Computed values

Q: What does r²SCAN+rVV10 give for Bi₂OF₄ (Cmcm)?
A: The mass density is 8.28 g cm⁻³, the E_compound − E_competing phases is 81 meV/atom and the cohesive energy Ec is 3.96 eV per atom.

Task: estimate the r²SCAN+rVV10 result for Rb₂Li₂HfTe₄ (C222).
Answer: net magnetic moment μ 0.0 Bohr magnetons per atom

Task: estimate the r²SCAN+rVV10, with faces that a learned potential relaxed and DFT didn't result for Na₂ZnSi₂P₄ (P4̄m2).
Answer: energy of formation of a 5 nm nanocrystal based on surface slabs optimised with an ML potential instead of DFT -0.258 eV per atom

Task: estimate the r²SCAN+rVV10 result for LiIn₂SbTe₂ (I4̄m2).
Answer: mass density 5.11 g cm⁻³, E_compound − E_competing phases 8 meV/atom and cohesive energy Ec 3.01 eV per atom

Q: What does r2SCAN meta-GGA give for the (100) surface of Co4Sc3Cr2V3O16 (P21)?
A: The surface formation energy is 1.3 J/m2.

Q: What does r²SCAN+U+rVV10 give for CuO₂ (copper peroxide) (Pnnm)?
A: The net magnetic moment μ is 0.0 Bohr magnetons per atom.

Task: estimate the HSE06 hybrid DFT result for LaBiOS₂ (P2₁/m).
Answer: computed smallest direct gap 1.25 eV
In experiments on LaBiOS2 (tetragonal layered, CeOBiS2 type, P4/nmm), the band gap is 1.0 eV (powder, diffuse reflectance).

Q: What does r2SCAN meta-GGA give for CdIr₂S₄ (Fd3̄m)?
A: The E_form is -0.6 eV per atom.

Q: What does HSE06 hybrid DFT give for Cm₃TaO₇ (Ama2)?
A: The computed smallest direct gap is 4.52 eV.

Task: estimate the r2SCAN meta-GGA result for Nb₂Mn₂Co₄Sb₃As (C2).
Answer: average volume per atom 17 Å^3/atom

Q: What does r2SCAN meta-GGA give for RbLa₃Hf₄Ta₂Te₂O₂₄ (P3̄)?
A: The net magnetic moment μ is 0.0 Bohr magnetons per atom.

Q: What does DD-r²SCANH with spin-orbit coupling give for CuGaSiTe2Se2 (C2)?
A: The computed bandgap energy is 1.8 eV.

Task: estimate the r2SCAN meta-GGA result for the V₃Tc₂ (001) surface (I4/mmm).
Answer: surface formation energy 3.5 J/m2

Q: What does r²SCAN+rVV10 give for the CsSnSe₂S (001) surface (P1̄)?
A: The surface formation energy is 0.2 J/m2.

Q: What does G0W0 with spin-orbit coupling give for Cd₈Sb₂Te₅ (C2/c)?
A: The computed bandgap energy is 0.8 eV.

Q: What does r2SCAN meta-GGA give for Ir₂SnSb (Pmmn)?
A: The E_compound − E_competing phases is 24 meV/atom and the N(EF) is 0.40 per eV per atom.